First-principles data

Experiment gives Sr2InNbO6 (P21/c) a volume of 13.35 Å³/atom (diffraction).
Task: estimate the r²SCAN+D3 result for monoclinic double perovskite Sr₂InNbO₆.
Answer: V/N 13.3 Å3/atom

In experiments on InP (F-43m), the volume is 25.03 Å³/atom (diffraction).
Task: estimate the PET-OMATPES (a learned potential that was trained on r²SCAN), at its own relaxed structure and not DFT's result for zinc-blende InP (F-43m).
Answer: V/N 25.8 Å3/atom

When BeBr2 (Ibam) is measured, a = 5.569, b = 10.405, c = 5.543 Å (diffraction, on the paper's own axes).
Task: estimate the DFT (PBE) result for SiS2-type BeBr₂.
Answer: length of lattice vector a 6.511 Å, lattice constant b 11.843 Å and lattice parameter c 5.587 Å

Task: estimate the BEEF-vdW result for orthorhombic LiInS₂.
Answer: formation energy from the elements -0.99 eV atom⁻¹

Measurements on Cr5Ge3 (I4/mcm) find a = 9.427, c = 4.786 Å (D8m).
Task: estimate the vdW-DF3-opt2 result for Cr₅Ge₃ (I4/mcm, #140).
Answer: length of lattice vector a 9.259 Å and lattice parameter c 4.677 Å

As measured, YMnO3 (hexagonal, P63cm) has a saturation moment per atom of 0.04 μB (in a saturating field, average per Mn over oxygen-deficient strained film on Al2O3 with coexisting ferromagnetic and antiferromagnetic regions, SQUID magnetometry).
Task: estimate the DFT (r2SCAN) result for hexagonal YMnO₃ (P6₃cm, #185).
Answer: total magnetic moment per atom 0.27 μ_B/atom

Measurements on CuCrO2 (R-3m) find a = 2.97, c = 17.09 Å (3-layer polytype, powder).
Q: What does optB86b-vdW give for 3R-CuCrO₂?
A: The length of lattice vector a is 2.931 Å and the lattice parameter c is 17.351 Å.

Measurements on CaZnOS (P63mc) find a band gap of 3.7 eV (experimental value quoted from Sambrook et al. 2007).
Q: What does DFT (r2SCAN) give for CaZnOS (P6₃mc, #186)?
A: The theoretical direct gap E_g^dir is 3.39 eV.